First-principles data

HSE06 gives CsGaOBr2 (Pbcm) a theoretical smallest direct band-gap energy E_g,dir of 4.73 eV. HSE06 gives Ba2 O5 Tl2 (Pnma, #62) a theoretical smallest direct band-gap energy E_g,dir of 1.24 eV and a theoretical band-gap energy (incl. SOC) of 1.25 eV. r2SCAN gives Al2 Se4 Zn1 (Pmm2, #25) a theoretical smallest direct band-gap energy E_g,dir of 1.73 eV. As measured, Al2 Se4 Zn1 (I-4) has a band gap of 3.52 eV (13 K, optical energy gap). r2SCAN+D4 gives Nb1 O5 Ta1 (Cm, #8) a theoretical smallest direct band-gap energy E_g,dir of 3.39 eV.